{"compound": "orthorhombic O₄TiV", "space_group": "Cmmm", "method": "DFT-PBEsol", "net magnetic moment μ [Bohr magnetons per atom]": 0.2}
{"compound": "orthorhombic AgAuO", "space_group": "Cmme", "method": "DFT-PBEsol", "CBM effective mass [m_e]": 0.41}
{"compound": "ScZn4", "space_group": "I4/mmm", "method": "PET-MAD-S 1.6 (machine-learned potential)", "remark": "without LO-TO splitting", "top zone-centre optical mode [cm⁻¹]": 275}
{"compound": "Sr6GaN5", "space_group": "P63/mcm", "method": "PET-OMAD-S (machine-learned potential)", "mean atomic volume [Å3/atom]": 20, "measured": "volume 20.85 Å³/atom (173 K, diffraction)"}
{"compound": "Bi2Sr2CdCu2O8", "space_group": "I4/mmm", "method": "PBE+D3(BJ)", "remark": "doubtful", "near-Fermi-level density of states (DOS, window half-width ≈ 0.4 eV) [states/eV per atom]": 0.168}
{"compound": "rhombohedral O₂SSeSr₂", "space_group": "R3m", "method": "DFT-PBEsol", "lattice constant a [Å]": 4.249, "c [Å]": 24.47, "ρ [g/cm^3]": 4.144, "mean nearest-neighbour (NN) spacing [Å]": 2.018}
{"compound": "orthorhombic InN₃ScY", "space_group": "Imm2", "method": "WC", "theoretical minimum direct band gap [eV]": 1.451}
{"compound": "Au6In4SnBi", "space_group": "C2/m", "system": "-2.4% biaxial strain in the (010) plane", "method": "DFT-PBE", "mean atomic volume [Å3/atom]": 23}
{"compound": "rocksalt hafnium carbide", "system": "[001] axis strained uniaxially by +0.5%", "method": "WC", "near-Fermi-level density of states (DOS, window half-width ≈ 0.2 eV) [states/eV per atom]": 0.145}
{"compound": "cubic Cl₆CuK₂Pb", "space_group": "Fm3̄m", "system": "at 1 GPa", "method": "DFT-r2SCAN", "remark": "doubtful", "near-Fermi-level density of states (DOS, window half-width ≈ 0.2 eV) [states/eV per atom]": 0.165}
{"compound": "tetragonal Ca₂O₆TiZr", "space_group": "P4mm", "method": "SevenNet-0 (machine-learned potential)", "remark": "doubtful: it relaxed to a cell whose proportions differ from the given one's by over 8%", "ΔH_f [eV/atom]": -3.2}
{"compound": "orthorhombic bismuth niobate (BiNbO₄)", "space_group": "Pmn2₁", "method": "DFT-PBE", "theoretical E_g [eV]": 3.3, "measured": "BiNbO4 (phase not stated): band gap 2.6 eV"}
{"compound": "cubic GeO₃Sn", "space_group": "Pm3̄m", "method": "PET-OMat-S (machine-learned potential)", "lowest ω_opt(Γ) (< 0 if imaginary) [cm⁻¹]": -234.1}
{"compound": "monoclinic LiMnSeTe", "space_group": "Cm", "system": "[100] axis strained uniaxially by -3%", "method": "DFT-PBE", "near-Fermi-level density of states (DOS, window half-width ≈ 0.4 eV) [states/eV per atom]": 0.260, "largest atomic spin magnetic moment [μ_B]": 4.294}
{"compound": "rhombohedral NbSTe", "space_group": "R3m", "method": "DFT-PBEsol", "near-Fermi-level density of states (DOS, window half-width ≈ 0.2 eV) [states/eV per atom]": 1.065, "average electron speed at the Fermi level [10⁵ m/s]": 2.013}
{"compound": "tetragonal CaCdO₂", "space_group": "P4/mmm", "method": "DFT (LDA)", "lowest ω_opt(Γ) (< 0 if imaginary) [cm⁻¹]": 132.8}
{"compound": "TaVC2", "space_group": "P-6m2", "system": "at 3 GPa", "method": "PBEsol+SOC", "DOS(E_F) [states/eV per atom]": 0.407, "average electron speed at the Fermi level [10⁵ m/s]": 4.403}
{"compound": "bismuth tellurochloride (BiTeCl)", "system": "atomically thin sheet, uniaxial strain of +1.6% parallel to the shortest primitive vector", "method": "DFT-PBEsol", "mean nearest-neighbour (NN) spacing [Å]": 2.944, "height difference Δz between the highest and lowest atoms [Å]": 3.343, "d_min(Te–first shell) [Å]": 3.008, "maximum distance from Te to its first-shell neighbors [Å]": 3.018, "in-plane strain perpendicular to the loading direction [%]": -0.421}
{"compound": "trigonal Al₂CdHfO₆", "space_group": "P3̄m1", "system": "+3% equibiaxial strain in (0001), other strain components zero", "method": "PET-MAD-S 1.6 (machine-learned potential)", "ΔE vs. the undeformed cell [meV/atom]": 22.36, "⟨σ_∥⟩ (tension positive) [GPa]": 9.892}
{"compound": "MnFe5Sn2Ge2", "space_group": "Cm", "method": "MACE-MPA-0 (machine-learned potential)", "remark": "without LO-TO splitting", "top zone-centre optical mode [cm⁻¹]": 212}
{"compound": "monoclinic HfMo₃Te₈", "space_group": "Pm", "method": "DFT-r2SCAN", "near-Fermi-level density of states (DOS, window half-width ≈ 0.4 eV) [states/eV per atom]": 0.467}
{"compound": "monoclinic GeO₆SiZr", "space_group": "P2", "method": "TPSS", "CBM effective mass [m_e]": 0.78}
{"compound": "MnFeCo3Ni3", "space_group": "P-4m2", "method": "DFT-r2SCAN", "ΔH_f [eV/atom]": -0.1}
{"compound": "monoclinic InN₂Sc", "space_group": "Cm", "method": "PET-MAD-S 1.6+D3(BJ) (machine-learned potential)", "Hill-averaged shear modulus G_H [GPa]": 123.4, "Young's modulus (Voigt–Reuss–Hill average) [GPa]": 307.0}
{"compound": "rhombohedral Al₄IrPt₃", "space_group": "R3", "system": "[0001] axis strained uniaxially by -1%", "method": "r2SCAN+rVV10", "mean atomic volume [Å3/atom]": 14}
{"compound": "Hf4N3", "space_group": "I4/mmm", "system": "+1% biaxial strain in the (001) plane", "method": "DFT-PBEsol", "near-Fermi-level density of states (DOS, window half-width ≈ 0.2 eV) [states/eV per atom]": 0.451, "ΔE vs. the undeformed cell [meV/atom]": 3.992, "⟨σ_∥⟩ (tension positive) [GPa]": 4.780}
{"compound": "monoclinic Pb₂S₃Se₃Sn₄", "space_group": "P2/m", "system": "-0.8% equibiaxial strain in (001)", "method": "DFT-PBEsol", "maximum distance from Sn to its first-shell neighbors [Å]": 2.929, "ε_zz (z normal to the (001) plane) [%]": 0.869}
{"compound": "monoclinic PtS₄Sn", "space_group": "P2/m", "method": "DFT (LDA)", "mean atomic volume [Å3/atom]": 19}
{"compound": "cubic SrTiO3", "space_group": "Pm-3m", "system": "started as Pmmm", "method": "GW (G0W0@PBE)", "theoretical E_g [eV]": 3.4, "measured": "band gap 3.2 eV (powder, photoelectrochemical photocurrent spectrum)"}
{"compound": "hexagonal nickel(II) telluride (NiTe)", "space_group": "P6₃/mmc", "system": "lattice parameters set to PdTe values", "method": "DFT-PBEsol", "lowest ω_opt(Γ) (< 0 if imaginary) [cm⁻¹]": 43.52}
{"compound": "zincblende gallium arsenide", "space_group": "F4̄3m", "method": "GW (G0W0@LDA)", "theoretical minimum direct band gap [eV]": 1.207, "measured": "band gap 1.43 eV (bulk)"}
{"compound": "tetragonal HgMgS₂", "space_group": "P4̄m2", "system": "-3.6% equibiaxial strain in (001), other strain components zero", "method": "DFT-PBEsol", "remark": "without LO-TO splitting", "top zone-centre optical mode [cm⁻¹]": 395}